Calculated properties

Calculations on VMoS4F (space group No. 1) with r²SCAN+rVV10 (remark: the magnetic order is undecided) yield a largest atom-resolved magnetic moment of 1.73 Bohr magnetons, a magnetization of 0.10 T, an absolute value of the spin polarization at E_F of 64 % and an energy of the lowest non-ferromagnetic order relative to the ferromagnetic state of 0.0 meV per magnetic atom. With r2SCAN meta-GGA, we obtain for MnCr2VTe4 (space group No. 2) (remark: the magnetic order is undecided) a largest atom-resolved magnetic moment of 4.36 Bohr magnetons, a magnetization of 0.00 T and an energy of the lowest non-ferromagnetic order relative to the ferromagnetic state of -43 meV per magnetic atom. Calculations on Mn7SiO16 (space group No. 71) with r²SCAN+U (remark: the magnetic order is undecided) yield a largest atom-resolved magnetic moment of 2.52 Bohr magnetons, a magnetization of 0.16 T and an energy of the lowest non-ferromagnetic order relative to the ferromagnetic state of -28 meV per magnetic atom. With r²SCAN+rVV10, we obtain for Y2Co2Se5 (space group No. 115) a largest atom-resolved magnetic moment of 2.27 Bohr magnetons, a magnetization of 0.00 T and an energy of the lowest non-ferromagnetic order relative to the ferromagnetic state of -138 meV per magnetic atom. Calculations on ZrRu2O7 (space group No. 52) with r²SCAN+rVV10 yield a largest atom-resolved magnetic moment of 1.08 Bohr magnetons and a magnetization of 0.00 T. With r²SCAN+rVV10, we obtain for Cu2OF2 (space group Fddd) a largest atom-resolved magnetic moment of 0.67 Bohr magnetons, a magnetization of 0.00 T and an energy of the lowest non-ferromagnetic order relative to the ferromagnetic state of -21 meV per magnetic atom. With r2SCAN meta-GGA, we obtain for Y2Sc3Ni3 (space group No. 123) (remark: the magnetic order is undecided) a largest atom-resolved magnetic moment of 0.07 Bohr magnetons, a magnetization of 0.01 T, an absolute value of the spin polarization at E_F of 6 % and an energy of the lowest non-ferromagnetic order relative to the ferromagnetic state of 1 meV per magnetic atom. Experiment gives La2NiMnO6 (P21/c) a saturation moment per atom of 0.45 μB (cation-ordered double perovskite, powder, 5 K, magnetometry). Experiment gives La2NiMnO6 (double perovskite) an ordered moment of 3 μB (ceramic, for Mn, neutron diffraction). Calculations on double perovskite La2NiMnO6 (space group No. 14) with r²SCAN+U yield a largest atom-resolved magnetic moment of 2.73 Bohr magnetons, a magnetization of 0.50 T and an energy of the lowest non-ferromagnetic order relative to the ferromagnetic state of 30 meV per magnetic atom. Calculations on BaMn3FeF11 (space group No. 161) with r2SCAN meta-GGA yield a largest atom-resolved magnetic moment of 4.18 Bohr magnetons, a magnetization of 0.51 T and an energy of the lowest non-ferromagnetic order relative to the ferromagnetic state of -80 meV per magnetic atom. Calculations on Ti2Ag (space group No. 164) with r2SCAN meta-GGA (remark: the magnetic order is undecided) yield a largest atom-resolved magnetic moment of 0.22 Bohr magnetons, a magnetization of 0.00 T, an absolute value of the spin polarization at E_F of 0.00 % and an energy of the lowest non-ferromagnetic order relative to the ferromagnetic state of -0.3 meV per magnetic atom. Calculations on V7O9 (space group R3c) with r²SCAN+U yield a largest atom-resolved magnetic moment of 1.87 Bohr magnetons, a magnetization of 0.00 T and an energy of the lowest non-ferromagnetic order relative to the ferromagnetic state of -113 meV per magnetic atom. Calculations on BaCuFeO3 (space group No. 139) with r²SCAN+U yield a largest atom-resolved magnetic moment of 3.71 Bohr magnetons, a magnetization of 0.00 T and an energy of the lowest non-ferromagnetic order relative to the ferromagnetic state of -136 meV per magnetic atom. With r2SCAN meta-GGA, we obtain for FeAgAl2 (space group No. 59) a largest atom-resolved magnetic moment of 2.61 Bohr magnetons, a magnetization of 0.00 T, an absolute value of the spin polarization at E_F of 0.00 % and an energy of the lowest non-ferromagnetic order relative to the ferromagnetic state of -7 meV per magnetic atom. Calculations on TiSi2O5 (space group P1) with r2SCAN meta-GGA (remark: the magnetic order is undecided) yield a largest atom-resolved magnetic moment of 0.67 Bohr magnetons, a magnetization of 0.11 T, an absolute value of the spin polarization at E_F of 100 % and an energy of the lowest non-ferromagnetic order relative to the ferromagnetic state of 0.0 meV per magnetic atom. Calculations on Ba2CuSe3 (space group No. 62) with r2SCAN meta-GGA (remark: the magnetic order is undecided) yield a largest atom-resolved magnetic moment of 0.17 Bohr magnetons, a magnetization of 0.00 T, an absolute value of the spin polarization at E_F of 0.00 % and an energy of the lowest non-ferromagnetic order relative to the ferromagnetic state of -2 meV per magnetic atom. Calculations on Mn2PtAl (space group No. 119) with r2SCAN meta-GGA yield a largest atom-resolved magnetic moment of 3.73 Bohr magnetons, a magnetization of 0.00 T, an absolute value of the spin polarization at E_F of 0.00 % and an energy of the lowest non-ferromagnetic order relative to the ferromagnetic state of -157 meV per magnetic atom.